DFT results

GGA-PBEsol gives MgTi₂O₄ spinel (Fd3̄m, no. 227) (uniaxially strained by +1% along [001]) (remark: without LO-TO splitting) a top zone-centre optical mode of 643 cm⁻¹.

BEEF-vdW predicts that Ir2 Rh1 V1 (P4/mmm, no. 123) ((110) biaxial strain, ε = +1%) (remark: without LO-TO splitting) has a top zone-centre optical mode of 207 cm⁻¹.

GGA-PBEsol gives As3 Cu1 Hf2 (P4̄m2, no. 115) (remark: without LO-TO splitting) a top zone-centre optical mode of 223 cm⁻¹.

r²SCAN gives In6 Ir1 (P4/mmm, no. 123) (under biaxial strain of +3% in the (110) plane, other dimensions fixed) (remark: without LO-TO splitting) a top zone-centre optical mode of 145 cm⁻¹.

r²SCAN predicts that Br6 Ge1 Na2 Sn1 (R3, no. 146) (remark: doubtful: the cell's symmetry or starting geometry may have kept it from a lower structure; without LO-TO splitting) has a top zone-centre optical mode of 163 cm⁻¹.

PET-MAD-S 1.6 (machine-learned potential) predicts that Mo1 V6 W3 (Amm2, no. 38) (same cell size and shape as Nb₆MoW₃) (remark: without LO-TO splitting) has a top zone-centre optical mode of 221 cm⁻¹.

SevenNet-l3i5 (machine-learned potential) predicts that S2 Sc3 (R3̄m, no. 166) (remark: without LO-TO splitting) has a top zone-centre optical mode of 305 cm⁻¹.

GGA-PBEsol gives Mn4Pd3Fe (P4/mmm) (remark: without LO-TO splitting) a top zone-centre optical mode of 273 cm⁻¹.

SevenNet-0 (machine-learned potential) gives TiInSeS (R3m) (remark: without LO-TO splitting) a top zone-centre optical mode of 301 cm⁻¹.

r²SCAN gives PtNi (R-3m) (on the lattice of CuNi) (remark: without LO-TO splitting) a top zone-centre optical mode of 360 cm⁻¹.

rVV10 predicts that Pd1 Pt2 Se3 Te3 (R3, no. 146) (remark: without LO-TO splitting) has a top zone-centre optical mode of 183 cm⁻¹.

LDA gives S2 Ta1 (R3̄m, no. 166) (uniaxially strained by -2.4% along [11̄00]) (remark: without LO-TO splitting) a top zone-centre optical mode of 386 cm⁻¹. As measured, unstrained S2 Ta1 (2H, P63/mmc) has a highest zone-centre phonon of 400 cm⁻¹ (Raman spectroscopy).